DFT results

Task: estimate the PBEsol result for Y4ZnAl in P4/mmm.
Answer: atomic volume 26 Å³ per atom

Task: estimate the PBEsol result for Sc2RuIn in P4/mmm (at 1 GPa).
Answer: atomic volume 19 Å³ per atom
As measured, Sc2RuIn (P4/mmm) at ambient pressure has a volume of 19.23 Å³/atom (293 K, diffraction).

Q: What does N12 give for Zr2Rh3Si in R-3m?
A: The atomic volume is 16 Å³ per atom.

Q: What does PBEsol give for HfNbN2 in P-3m1?
A: The atomic volume is 11 Å³ per atom.

Task: estimate the Tersoff (force field) result for ordered Ge0.25Si0.75 in P-4m2.
Answer: atomic volume 21 Å³ per atom

Q: What does PBEsol give for MgZrN2 in R-3m?
A: The atomic volume is 11 Å³ per atom.

Q: What does PBEsol give for Na2Pd3Se4 in Fmmm?
A: The atomic volume is 22 Å³ per atom.

Q: What does HSE06 give for Ca6Mg3AgAu2 in Cmmm?
A: The atomic volume is 28 Å³ per atom.

Q: What does PET-OMAD-S (machine-learned potential) give for ordered CaLaAl0.5Ga1.5Si2 in Cm?
A: The atomic volume is 22 Å³ per atom.

Q: What does CHGNet 0.3.0 (machine-learned potential) give for NiCuSb2 in P-3m1 (-2% biaxial strain in the (11-20) plane)?
A: The atomic volume is 18 Å³ per atom.
When unstrained NiCuSb2 (P-3m1) is measured, the volume is 18.26 Å³/atom (diffraction).

Task: estimate the LDA result for Fe2AlSi in P4/mmm (-2.4% biaxial strain in the (100) plane).
Answer: atomic volume 10 Å³ per atom

Q: What does r2SCAN+SOC give for TiN in P63/mmc?
A: The atomic volume is 10 Å³ per atom.
In experiments on TiN (Fm-3m), the volume is 9.51 Å³/atom (diffraction).

Task: estimate the PET-OMAD-S+D3(BJ) (machine-learned potential) result for BaZrAsPO8 in Cm (-2.4% biaxial strain in the (001) plane).
Answer: atomic volume 14 Å³ per atom

Task: estimate the r2SCAN result for Ga5N2Sb3 in Imm2.
Answer: atomic volume 19 Å³ per atom

Task: estimate the PBEsol result for NiGaO3 in P63/mmc (+0.5% biaxial strain in the (11-20) plane).
Answer: atomic volume 10 Å³ per atom

Q: What does SevenNet-0 (machine-learned potential) give for In4AlP3Sb2 in Imm2 (at 2 GPa)?
A: The atomic volume is 28 Å³ per atom.

Q: What does LDA give for YHBrI in P63mc (+1% uniaxial strain along [0001])?
A: The atomic volume is 23 Å³ per atom.

Task: estimate the LDA result for Mg2Zn4TeSSe4 in C2/m.
Answer: atomic volume 19 Å³ per atom

Q: What does r2SCAN give for ordered Mg0.5Zn0.5S0.5Se0.5 in P63mc?
A: The atomic volume is 23 Å³ per atom.

Q: What does HSE06+D3(BJ) give for rhombohedral Bi2Te3 in R-3m (-1.5% uniaxial strain along [11-20])?
A: The atomic volume is 32 Å³ per atom.
Experiment gives unstrained Bi2Te3 (R-3m) a volume of 33.87 Å³/atom (diffraction).

Q: What does r2SCAN give for InAl2P2Sb in I-4m2?
A: The atomic volume is 25 Å³ per atom.

Task: estimate the HISS result for BaScSiF in P4/nmm.
Answer: atomic volume 25 Å³ per atom

Q: What does r2SCAN give for Ni8Ga in I4/mmm?
A: The atomic volume is 11 Å³ per atom.

Q: What does PET-OMat-S+D3(BJ) (machine-learned potential) give for NaBeAs in P4/nmm?
A: The atomic volume is 16 Å³ per atom.
Measurements on NaBeAs (P63/mmc) find a volume of 18.85 Å³/atom (diffraction).